{"compound": "FeScRuO5", "space_group": "C2/m", "method": "r2SCAN+U", "volume [Å³ per atom]": 11.2}
{"compound": "Sn4As2Se", "space_group": "R-3m", "method": "r2SCAN+rVV10", "volume [Å³ per atom]": 25.7}
{"compound": "Tm2CuO4", "space_group": "I4/mmm", "method": "r2SCAN+U", "remark": "4f moments left out", "magnetic moment [μB per atom]": 0.00}
{"compound": "L12 TiPd3", "method": "DFT (r2SCAN)", "volume [Å³ per atom]": 14.8, "experimental value": "volume 13.94 Å³/atom (diffraction)"}
{"compound": "K4CuSb3", "space_group": "P-1", "method": "hybrid DFT (HSE06)", "calculated least direct gap [eV]": 1.26, "calculated band gap with spin-orbit coupling [eV]": 1.19}
{"compound": "Mg3Au2Al5", "space_group": "I4/mmm", "method": "DFT (r2SCAN)", "density [g/cm³]": 5.25, "energy above competing phases [meV/atom]": 117, "cohesive energy [eV/atom]": 3.20, "states at Fermi level [per eV per atom]": 0.36}
{"compound": "NiPd6Te", "space_group": "Fm-3m", "system": "double counting: fixed, bands: pbesol, kelvin: 600", "method": "PBEsol+DMFT at 600 K with a fixed double counting", "magnetic ions' share of the states at the poorer edge of the gap by DMFT, taken as 0 if there is no gap or a wide band sets it [%]": 0.00}
{"compound": "Co3NiAlSi3 (100) surface", "space_group": "P21", "system": "without spin polarization", "method": "DFT (r2SCAN)", "work function [eV]": 4.60}
{"compound": "La12TiCo6", "space_group": "Cm", "method": "DFT (r2SCAN)", "remark": "the magnetic order is undecided", "magnetic moment [μB per atom]": 0.00}
{"compound": "Sr2SnC3", "space_group": "Pmmm", "method": "r2SCAN+rVV10", "magnetic moment [μB per atom]": 0.00}
{"compound": "NaFe4In5Mo6O32", "space_group": "P1", "method": "r2SCAN+U", "calculated band gap [eV]": 1.81}
{"compound": "Ta2SiO7", "space_group": "C2/c", "method": "r2SCAN+rVV10", "magnetic moment [μB per atom]": 0.00}
{"compound": "ordered Cd0.5Zn0.5Te", "space_group": "I-42d", "method": "r2SCAN+rVV10", "formation energy [eV per atom]": -0.52}
{"compound": "MgHfF6", "space_group": "Fm-3m", "method": "the RPA on formation and cohesion (on r2SCAN's orbitals)", "formation energy by the RPA [eV per atom]": -3.91, "cohesive energy by the RPA [eV per atom]": 5.41}
{"compound": "Y2Co2Se5", "space_group": "P-1", "method": "r2SCAN+rVV10", "volume [Å³ per atom]": 24.5}
{"compound": "Ba2CuNbO6", "space_group": "I41/amd", "system": "double counting: following, bands: pbesol, kelvin: 600", "method": "PBEsol+DMFT at 600 K", "magnetic ions' share of the states at the poorer edge of the gap by DMFT, taken as 0 if there is no gap or a wide band sets it [%]": 0.00}
{"compound": "Mn3SnB", "space_group": "Pm-3m", "method": "DFT (r2SCAN)", "bulk modulus [GPa]": 75}
{"compound": "ScSn2Bi3", "space_group": "Pm", "method": "r2SCAN+rVV10", "density [g/cm³]": 7.71, "energy above competing phases [meV/atom]": 44, "cohesive energy [eV/atom]": 3.38, "states at Fermi level [per eV per atom]": 0.13}
{"compound": "2H-MoSe2", "space_group": "P63/mmc", "method": "r2SCAN+rVV10", "bulk modulus [GPa]": 50, "experimental value": "bulk modulus 45.7 GPa"}
{"compound": "Ra4AcThMo2O12", "space_group": "P2/m", "method": "hybrid DFT (HSE06)", "largest atomic moment [μB]": 1.01, "magnetisation [T]": 0.00}
{"compound": "Ti3GaO", "space_group": "Cmcm", "method": "DFT (r2SCAN)", "density [g/cm³]": 5.67, "energy above competing phases [meV/atom]": -21, "cohesive energy [eV/atom]": 5.40, "states at Fermi level [per eV per atom]": 0.65}
{"compound": "Fe6GaGe", "space_group": "P-6m2", "method": "DFT (r2SCAN)", "magnetic moment [μB per atom]": 1.89}
{"compound": "Co2MnAl", "space_group": "Fm-3m", "method": "DFT (r2SCAN)", "shear modulus [GPa]": 118, "Young's modulus [GPa]": 295}
{"compound": "Th4Pt3AuCdBi", "space_group": "Pm", "method": "DFT (r2SCAN)", "magnetic moment [μB per atom]": 0.00}